Simulation summary

r2SCAN meta-GGA run on tetragonal Zr4Fe4Si7 (space group I4/mmm) finished: bulk modulus B = 158 GPa
HSE06+D3 run on monoclinic (N2Se2S)(CF3SO3) (space group P21/c) finished: ΔHf = -0.69 eV/atom
an optimally tuned hybrid with spin-orbit coupling run on hexagonal Mg(SH)I (space group P63mc) finished: calculated energy gap = 5.30 eV
r2SCAN meta-GGA run on Li2Sr2Ge5O13 (space group P-1) finished: crystal density = 4.07 g/cm^3, ΔE vs. competing phases = 38 meV atom⁻¹, atomisation energy per atom = 5.06 eV/atom
Meep, on r²SCAN with the gap of HSE06 run on LaLuO3 (space group Pnma) finished: wire-grid polarizer extinction ratio at 193 nm = 1.5 dB, transmission of the wire grid at 193 nm = 84 %
linear response in r²SCAN run on Pr3In2Sn3 (space group Cmcm) finished: e-ph coupling parameter λ from the r²SCAN meta-GGA = 0.27
perturbation theory (r²SCAN) run on tetragonal CuMg2AlSe4 (space group I-42m) finished: high-frequency dielectric constant ε∞ used in the AMSET calculation = 5.4
r²SCAN+rVV10 run on BiPtSe (space group P213) finished: magnetic moment = 0.00 μB per atom
r²SCAN+rVV10 run on V3Mn4Al (space group Pmmm) finished: modulus of rigidity = 85 GPa, elastic modulus (E) = 199 GPa
Boltzmann transport at a constant relaxation time (r²SCAN's bands fitted to HSE06's, with spin-orbit coupling) run on tetragonal Ga4SnSb2Te (space group I-42m), temperature: 900, bands: hse06, doping: 20 finished: n-type Seebeck coefficient S (CRTA, n = 10²⁰ cm⁻³, T = 900 K) = -189 μV K⁻¹, n-type conductivity mass at 900 K and a doping level of 10²⁰ cm⁻³ = 0.17 mₑ, Fermi surface complexity factor at 900 K for an electron concentration of 10²⁰ cm⁻³ = 6.9, maximum n-type power factor at 900 K (τ = 10 fs) = 74.1 μW/(cm K²), best-axis power factor S²σ at optimal electron doping at 900 K for a relaxation time of 10 fs = 76.6 μW/(cm K²), ratio of the maximum n-type power factor along the best axis to the worst-axis power factor at the same carrier concentration and 900 K = 1.1
r2SCAN meta-GGA run on orthorhombic Sc2AlB6 (311) (space group Pbam) finished: WF = 4.08 eV
r2SCAN meta-GGA run on trigonal Sc2MoO6 (space group P321) (remark: without LO-TO splitting) finished: highest optical phonon frequency at Γ = 816 cm^-1
r2SCAN meta-GGA run on gamma-Mg2GeO4 finished: LTC in the direction of easiest heat flow at room temperature from the phonon Boltzmann equation at the r2SCAN level = 34.27 W/mK
HSE06 hybrid DFT run on orthorhombic YInO3 finished: calculated energy gap = 4.34 eV; vs experimental value: YInO3 (P63cm): band gap = 3.8 eV (powder, diffuse reflectance edge)
HISS run on triclinic BaGa2SiS6 (space group P1) finished: calculated HISS band gap = 4.26 eV, calculated HISS minimum direct gap minus fundamental gap = 0.14 eV; vs experimental value: BaGa2SiS6 (alloy, R3): band gap = 3.75 eV
HSE06 hybrid DFT run on monoclinic Ag2HgGeTe3S (space group Cm) finished: magnetic moment = 0.00 μB per atom
GGA-PBEsol run on Nb3P (space group I-4) finished: resistivity ρ at 300 K = 243.5 μΩ-cm
GGA-PBEsol run on tetragonal CaPd2Au4 (space group I4/mmm) finished: average volume per atom = 18.0 Å³/atom
HSE06 hybrid DFT run on orthorhombic MgZn2Se3 (space group Cmc21) finished: calculated direct band gap = 2.93 eV
r2SCAN meta-GGA run on orthorhombic MgFeTi4O10 (space group Amm2) finished: maximum local magnetic moment = 3.41 Bohr magnetons, volume magnetization μ0M = 0.00 T, energy by which FM order is favored over the best competing order = -28 meV per magnetic atom
Boltzmann equation in r²SCAN run on monoclinic Zn2Ge2As3P (space group C2) finished: fraction of the phonon thermal conductivity carried by interband tunneling at room temperature (r2SCAN BTE) = 0.00 %, r2SCAN anisotropy ratio (max/min) of the lattice thermal conductivity κL at room temperature = 1.07, minimum over directions of the r2SCAN lattice thermal conductivity (LTC) at room temperature = 18.47 W/mK, mean phonon Γ/ω (r2SCAN, 300 K) = 0.8 %, average lattice thermal conductivity at room temperature from the Boltzmann transport equation with r2SCAN = 19.16 W/mK
r2SCAN meta-GGA run on rhombohedral LiSmTe2 (space group R-3m) finished: ΔHf = -1.54 eV/atom
r²SCAN+rVV10 run on stannite Cu2ZnSiTe4 (space group I-42m) (remark: without LO-TO splitting) finished: highest optical phonon frequency at Γ = 352 cm^-1
r2SCAN meta-GGA run on gamma-SrRh2As2 finished: crystal density = 7.38 g/cm^3, ΔE vs. competing phases = 8 meV atom⁻¹, atomisation energy per atom = 4.57 eV/atom, Fermi-level density of states = 0.60 per eV per atom